Simulation summary

In experiments on NaNbO3 (Pbcm), the static permittivity is 600 (single crystal). According to DFT-PBE, NaNbO3 [R3c] has a static dielectric constant ε_0 of 40.
At the PET-MAD-S 1.6 (machine-learned potential) level, Ti₆NbN₇ [R-3m] shows a K_0 of 256 GPa.
According to GFN1-xTB (tight binding), ordered Sn₀.₁₂₅Ge₀.₁₂₅Si₀.₇₅ [P1] (P1 order with 56% unlike pairs) has an energy per atom referenced to the Cm atomic arrangement of 9.872 meV per atom.
According to PET-MAD-S 1.6 (machine-learned potential), ScInN2 [R-3m] has a ΔE_f of -1.1 eV atom⁻¹.
According to MACE-MPA-0+D3(BJ) (machine-learned potential), indium monotelluride [P6₃/mmc] has a G_VRH of 11.87 GPa, a polycrystalline Young's modulus (Hill) of 30.35 GPa, a stiffness matrix element C11 of 49.74 GPa, a stiffness matrix element C12 of 20.17 GPa, a stiffness matrix element C13 of 10.63 GPa and a stiffness matrix element C33 of 31.65 GPa.
At the DFT (r2SCAN) level, AuCu3-type ScIn₃ [Pm-3m] (-1.5% biaxial strain in the (111) plane, other dimensions held) shows a ΔE vs. the undeformed cell of 5.200 meV per atom and a mean in-plane normal stress in the tension-positive convention of -2.430 GPa.
According to hybrid DFT (HSE06), Cd2HgSTe2 [Imm2] (+1.6% uniaxial strain along [001]) has a computed direct band gap of 0.611 eV.
According to DFT-PBE, Pd₃Ni₅Si₈ [Cm] (+3% uniaxial strain along [001], other dimensions held) has a density of electronic states g(E) within roughly 0.4 eV on either side of the Fermi level of 0.320 states/eV per atom, a ΔE vs. the undeformed cell of 9.387 meV per atom and a tension-positive uniaxial stress of 7.327 GPa.
According to MACE-MPA-0 (machine-learned potential), ZrTa₇C₈ [I4/mmm] has a softest optical mode frequency at q = 0 (negative if unstable) of 105.6 cm⁻¹.
According to DFT (LDA), TaSTe [P-6m2] has a density of states at the Fermi energy of 1.395 states/eV per atom.
As measured, BiScO3 (C2) at ambient pressure has a volume of 13.73 Å³/atom (diffraction). At the DFT (LDA) level, bismuth scandate [P4mm] (at 4 GPa) shows a cell volume per atom of 13 Å^3/atom.
According to LAK, FeCo₂Pd [P-6m2] (remark: doubtful: it includes the strain energy of another functional's geometry) has a ΔE_f of 0.1 eV atom⁻¹.
At the DFT-PBE level, MgCdZnO₃ [P3m1] (+4.5% uniaxial strain along [0001], other dimensions held) (remark: without LO-TO splitting) shows a top zone-centre optical mode of 520 cm⁻¹.
At the DFT-PBEsol level, Pb₂BiNbO₆ [P4/mmm] (at 6 GPa) shows a cell volume per atom of 14 Å^3/atom.
According to DFT (LDA), Co4Al3Fe [P4/mmm] (P4/mmm order with 33% unlike pairs) has a magnetic moment per atom of 0.7 μB per atom.
At the PET-OMat-S (machine-learned potential) level, Cr2GaAs [P21] shows a cell volume per atom of 14 Å^3/atom.
Experimentally, BiPO4 (P21/m) has a volume of 13.44 Å³/atom (diffraction). According to PET-OMAD-S (machine-learned potential), bismuth phosphate [Cmcm] has a cell volume per atom of 13 Å^3/atom.
As measured, BN (hexagonal, AA' stacking, P63/mmc) has a highest zone-centre phonon of 1367 cm⁻¹ (infrared spectroscopy). At the DFT-PBE level, w-boron nitride [P6₃mc] (remark: without LO-TO splitting) shows a top zone-centre optical mode of 1114 cm⁻¹.
According to DFT-PBEsol, TaTiSi2 [Pmmm] (on the lattice of ZrTiSi2) (remark: without LO-TO splitting) has a top zone-centre optical mode of 330 cm⁻¹.
According to DFT-PBE, NiWMoAl [F-43m] has a ΔE_f of 0.1 eV atom⁻¹.
At the DFT-PBEsol level, CdCu₃O₄ [Pm] (at 10 GPa) shows a computed band-gap energy of 0.0 eV.
According to WC, VMoSSeTe₂ [P3m1] has a magnetic moment per atom of 0.1 μB per atom.
At the PBE0@PBE level, ordered GaTe₀.₇₅S₀.₂₅ [P3m1] (-3% biaxial strain in the (0001) plane, other dimensions held) shows a computed band-gap energy of 1.6 eV.
At the DFT-PBE level, WTi₂VO₈ [Pmmm] (-1.5% uniaxial strain along [100]) shows a density of electronic states g(E) within roughly 0.4 eV on either side of the Fermi level of 0.476 states/eV per atom, a spin polarisation of the electronic states near the Fermi level of 50.76 %, a maximum spin magnetic moment on a single atom of 1.242 μB, a ΔE vs. the undeformed cell of 2.290 meV per atom and a tension-positive uniaxial stress of -4.275 GPa.